Calculated properties

Formula & Space group & Case & Functional & Remark & Calculated minimum vertical band gap [eV] & measured \\
\hline
HfSi5N8 & I-4 & on the lattice of HfGe5N8 & LAK & - & 3.172 & - \\
CaLaAlO$_4$ & I4mm, No. 107 & - & HSE06@PBE & - & 5.352 & - \\
Cu3AgI4 & P-43m & - & DFT-HSE06 & - & 2.515 & - \\
wurtzite BP & P63mc & +1.5% uniaxial strain along [11-20] & GW (G₀W₀@PBE) & - & 3.417 & BP (F-43m): smallest direct gap 4.25 eV (film, photo- and electroreflectance) \\
Al$_4$Se$_3$S & P3m1, No. 156 & ε$_{biax}$ = +0.8% in the (0001) plane & PBE+D3 & - & 1.952 & - \\
rhombohedral BaTiO$_3$ & - & ε$_{biax}$ = +1.5% in the (0001) plane & DFT-HSE06 & - & 4.674 & unstrained BaTiO3 (tetragonal, P4mm): smallest direct gap 3.05 eV (single crystal, 298 K, from k^2 extrapolation, optical absorption edge) \\
WMo$_2$Si$_6$ & C222, No. 21 & - & DFT-HSE06 & doubtful: the step to a band edge, which was taken from another method's bands, may not hold here & 1.069 & - \\
CSiO$_4$ & F$\bar{4}$3m, No. 216 & - & DFT-PBEsol & doubtful & 5.855 & - \\